{"compound": "δ-hafnium nitride", "method": "optB88-vdW", "volume [Å³/atom]": 11.6, "experiment": "volume 11.53 Å³/atom (diffraction)"}
{"compound": "CdBi2 intermetallic", "space_group": "I4122", "method": "r2SCAN", "density [g/cm³]": 8.394, "mean distance to the nearest neighbour [Å]": 2.996, "lattice constant a [Å]": 8.930, "lattice constant c [Å]": 5.263, "mean distance from the Bi site to its 4 nearest neighbours [Å]": 3.009}
{"compound": "anatase-type SnO2", "space_group": "I41/amd", "system": "+3% uniaxial strain along [001], other dimensions held", "method": "GW (G0W0@PBE)", "calculated band gap [eV]": 3.05, "experiment": "unstrained SnO2 (P42/mnm): band gap 3.6 eV (bulk)"}
{"compound": "TaSi3C4", "space_group": "P3m1", "method": "PET-MAD-S 1.6 (machine-learned potential)", "lowest optical phonon at the zone centre (negative if imaginary) [cm⁻¹]": 62.09}
{"compound": "sodium silver copper fluoride (NaAgCuF4)", "space_group": "Pc", "system": "+2.25% [010]/[001] shear strain", "method": "PBEsol+U", "largest spin moment on one atom [μB]": 0.745}
{"compound": "Hf2Ag intermetallic", "space_group": "Cmcm", "method": "PBEsol", "density of states within about 0.4 eV of the Fermi level [states/eV per atom]": 1.034}
{"compound": "copper manganese phosphide (CuMnP)", "space_group": "P4/nmm", "system": "+1.2% [100] uniaxial strain", "method": "MACE-MPA-0 (machine-learned potential)", "energy relative to the unstrained cell [meV/atom]": 0.256, "uniaxial stress, positive in tension [GPa]": 0.601}
{"compound": "Ca3Cu2O4Cl2", "space_group": "I4/mmm", "system": "ε_biax = -1% in the (001) plane", "method": "TPSS", "remark": "doubtful", "density of states within about 0.4 eV of the Fermi level [states/eV per atom]": 0.140}
{"compound": "L10 TiGa", "system": "-2.4% [001] uniaxial strain", "method": "PBE", "volume [Å³/atom]": 15.6}
{"compound": "LaYO3 (lanthanum yttrium oxide)", "space_group": "P-3m1", "method": "PBEsol", "formation energy [eV/atom]": -3.56}
{"compound": "HfSnW2N4O4", "space_group": "Cm", "method": "PBEsol", "mean electron effective mass [m_e]": 0.96}
{"compound": "hafnium tantalum carbide (HfTaC2)", "space_group": "R-3m", "method": "PBEsol", "density of states within about 0.2 eV of the Fermi level [states/eV per atom]": 0.278, "mean Fermi velocity [10⁵ m/s]": 7.415}
{"compound": "tetragonal bismuth oxybromide", "space_group": "P4/nmm", "method": "PBE+D3", "volume [Å³/atom]": 21.4, "experiment": "volume 20.64 Å³/atom (diffraction)"}
{"compound": "Ga2PAs", "space_group": "P3m1", "system": "in the In2PAs lattice", "method": "LDA", "remark": "doubtful", "shear modulus (Hill average) [GPa]": 34.07, "Young's modulus (Hill average) [GPa]": 67.70, "elastic constant C11 [GPa]": 69.72, "elastic constant C12 [GPa]": 1.47, "elastic constant C13 [GPa]": -4.68, "elastic constant C33 [GPa]": 76.84}
{"compound": "YInSnMoS8", "space_group": "I-4m2", "method": "SCAN", "remark": "doubtful", "density of states within about 0.4 eV of the Fermi level [states/eV per atom]": 0.121}
{"compound": "InGa3As4", "space_group": "P-4m2", "method": "PET-OMat-S+D3(BJ) (machine-learned potential)", "formation energy [eV/atom]": -0.25}